{"formula": "In8GeSiO16", "sg": "P-1", "case": "at p = 2 GPa", "xc": "PW91", "calculated energy gap [eV]": 1.2}
{"formula": "GeSi5N8", "sg": "Pm", "case": "-3.6% equibiaxial strain in (001)", "xc": "HSE06@PBE", "calculated energy gap [eV]": 5.6}
{"formula": "body-centered cubic Sn", "case": "at p = 0.5 GPa", "xc": "PBE", "calculated energy gap [eV]": 0.0, "lab value": "Sn (α) at ambient pressure: band gap = 0.0 eV (0 K, direct)"}
{"formula": "CdMg2ZnS3Se", "sg": "Cm", "xc": "PBEsol+D3(BJ)", "calculated energy gap [eV]": 2.1}
{"formula": "AgCd2CCl", "sg": "Pmm2", "case": "P4mm order", "xc": "HSE06@PBE", "calculated energy gap [eV]": 1.8}
{"formula": "HfSi2O6", "sg": "C222", "case": "+4.5% shear deformation between [001] and [100]", "xc": "revPBE", "calculated energy gap [eV]": 5.2}
{"formula": "AlBN2", "sg": "P3m1", "xc": "GW (G0W0 from PBE)", "calculated energy gap [eV]": 5.6}
{"formula": "Se", "sg": "P3_221", "case": "at p = 4 GPa", "xc": "PBE+D4", "remark": "doubtful: the gap is so narrow that the bands may be crossed or inverted", "calculated energy gap [eV]": 0.1, "lab value": "Se (hexagonal tellurium structure) at ambient pressure: band gap = 1.8 eV (298 K)"}
{"formula": "PbCdI4", "sg": "P3m1", "case": "+3.6% biaxial (0001) strain at constant perpendicular cell length", "xc": "revPBE+D3(BJ)", "calculated energy gap [eV]": 2.1}
{"formula": "β-NaFeO2-type ZnGeN2", "case": "+3% biaxial (001) strain at constant perpendicular cell length", "xc": "LDA", "calculated energy gap [eV]": 1.7, "lab value": "unstrained ZnGeN2 (beta-NaFeO2-type orthorhombic, Pna21): band gap = 3.4 eV (powder, UV-vis diffuse reflectance)"}
{"formula": "In2Ga2AlAs5", "sg": "Cm", "xc": "PBE+D3(BJ)", "calculated energy gap [eV]": 0.2}
{"formula": "IrSe2", "sg": "Pa-3", "xc": "LDA", "calculated energy gap [eV]": 0.0, "lab value": "IrSe2 (Pnma): optical gap = 1.0 eV (298 K, approximate)"}
{"formula": "Hf3SiO8", "sg": "Pmm2", "xc": "LDA", "calculated energy gap [eV]": 2.7}
{"formula": "Mg4PbSiO8", "sg": "F-43m", "xc": "PBE0", "calculated energy gap [eV]": 4.1}
{"formula": "ScInAl2N4", "sg": "P3m1", "case": "-2.25% biaxial (11-20) strain at constant perpendicular cell length", "xc": "GW (G0W0 from PBE)", "calculated energy gap [eV]": 2.8}
{"formula": "TiWO5", "sg": "I4mm", "case": "cell parameters taken from SnWO5", "xc": "PBE", "calculated energy gap [eV]": 0.7}
{"formula": "InGa3Se4", "sg": "Cm", "case": "+2.25% uniaxial strain along [100], other dimensions held", "xc": "HSE06@PBE", "calculated energy gap [eV]": 1.4}
{"formula": "Pb3Ge5", "sg": "Cm", "xc": "BLYP", "calculated energy gap [eV]": 0.0}
{"formula": "TaMo6", "sg": "Fmmm", "case": "+3% axial strain along [010] at fixed cross-section", "xc": "PBE", "calculated energy gap [eV]": 0.0}
{"formula": "Y2O3", "sg": "P6/mmm", "case": "started as P-62m", "xc": "HSE06@PBE", "calculated energy gap [eV]": 3.6, "lab value": "Y2O3 (cubic, Ia-3): band gap = 5.6 eV"}
{"formula": "CdHgZnS3", "sg": "P3m1", "case": "-3.6% equibiaxial strain in (0001)", "xc": "GW (G0W0 from PBE)", "calculated energy gap [eV]": 0.9}
{"formula": "SiO2", "sg": "Fddd", "case": "+1% biaxial strain in the (001) plane", "xc": "BLYP", "calculated energy gap [eV]": 5.5, "lab value": "SiO2 (P3221): optical gap = 8.5 eV (the onset of absorption, not the exciton's peak, at 80 K, by optical absorption, on a single crystal)"}
{"formula": "Ni2NCl", "sg": "P-4m2", "xc": "r2SCAN", "calculated energy gap [eV]": 0.0}
{"formula": "In2NSe", "sg": "R-3m", "case": "cell parameters taken from In2NTe", "xc": "PBE", "calculated energy gap [eV]": 0.0}